Calculated properties

When ordered CdSe₀.₂Te₀.₈ (No. 139) is calculated with DFT (PBE), the electronic density of states near the Fermi level (within about 0.2 eV) is 0.405 states/eV per atom. When Au1 In2 Sb1 Sn2 (No. 160) (+2.4% biaxial strain in the (0001) plane, other dimensions held) is calculated with rev-vdW-DF2, the electronic density of states near the Fermi level (within about 0.2 eV) is 0.489 states/eV per atom and the ⟨σ∥⟩ (tension positive) is 1.642 GPa. We ran DFT (PBE) on Pt1 W1 (No. 166) and found that its electronic density of states near the Fermi level (within about 0.2 eV) is 0.848 states/eV per atom and its average band velocity magnitude at EF is 6.084 10⁵ m/s. We ran PBE+SOC on In1 Na1 O1 (No. 123) (-1.5% biaxial strain in the (001) plane) and found that its electronic density of states near the Fermi level (within about 0.2 eV) is 0.221 states/eV per atom and its average band velocity magnitude at EF is 5.334 10⁵ m/s. When CuAu-type NiPt is calculated with revPBE, the electronic density of states near the Fermi level (within about 0.2 eV) is 1.411 states/eV per atom, the average band velocity magnitude at EF is 3.396 10⁵ m/s, the spin polarization near the Fermi level is -49.13 % and the highest spin moment of any atom is 0.722 μB. In the lab, Ni0.5Pt0.5 (alloy, Fm-3m) shows an ordered moment of 0.28 μB (for Ni, magnetic diffuse neutron scattering). When Pt3 S2 Se4 (No. 146) (-2% biaxial strain in the (0001) plane) is calculated with rev-vdW-DF2 (remark: doubtful), the electronic density of states near the Fermi level (within about 0.2 eV) is 0.140 states/eV per atom. When TaNbC2 (P-6m2) (+1.6% biaxial strain in the (0001) plane, other dimensions held) is calculated with DFT (PBEsol), the electronic density of states near the Fermi level (within about 0.2 eV) is 0.438 states/eV per atom, the average band velocity magnitude at EF is 6.215 10⁵ m/s, the strain energy per atom is 11.17 meV per atom and the ⟨σ∥⟩ (tension positive) is 9.079 GPa. We ran DFT (PBEsol) on B2 AlRu (Pm-3m) (-3% uniaxial strain along [111], other dimensions held) and found that its electronic density of states near the Fermi level (within about 0.2 eV) is 0.739 states/eV per atom, its average band velocity magnitude at EF is 5.881 10⁵ m/s, its strain energy per atom is 16.79 meV per atom and its uniaxial tensile stress (negative in compression) is -14.05 GPa. We ran MS2 on Mn1 Re1 Sb2 Yb1 (No. 156) (at 4 GPa) (remark: 4f moments left out) and found that its electronic density of states near the Fermi level (within about 0.2 eV) is 0.395 states/eV per atom, its spin polarization near the Fermi level is 47.08 % and its highest spin moment of any atom is 2.407 μB. When B1 In1 Sb2 (No. 156) is calculated with DFT (PBE), the electronic density of states near the Fermi level (within about 0.2 eV) is 0.245 states/eV per atom, the average band velocity magnitude at EF is 4.462 10⁵ m/s, the polycrystalline shear modulus in the Voigt-Reuss-Hill approximation is 21.17 GPa, the E_VRH is 55.53 GPa, the elastic modulus C11 is 66.43 GPa and the elastic modulus C12 is 30.80 GPa. We ran DFT (PBE) on Mo1 N4 Nb2 Ti1 (No. 164) (-1.5% biaxial strain in the (0001) plane) and found that its electronic density of states near the Fermi level (within about 0.2 eV) is 0.373 states/eV per atom. When Co1 Ni1 Si1 (No. 216) is calculated with DFT (PBE), the electronic density of states near the Fermi level (within about 0.2 eV) is 1.598 states/eV per atom, the average band velocity magnitude at EF is 1.902 10⁵ m/s, the spin polarization near the Fermi level is -67.50 % and the highest spin moment of any atom is 1.338 μB.